DFT results

Formula  Space group  Theory  Atomic volume [Å³ per atom]  experimental value
alpha-GeTe  -  r2SCAN meta-GGA  27.9  GeTe (Fm-3m): volume 26.81 Å³/atom (diffraction)
Ru2Rh  P-3m1  CHGNet 0.3.0 (machine-learned potential)  14.1  -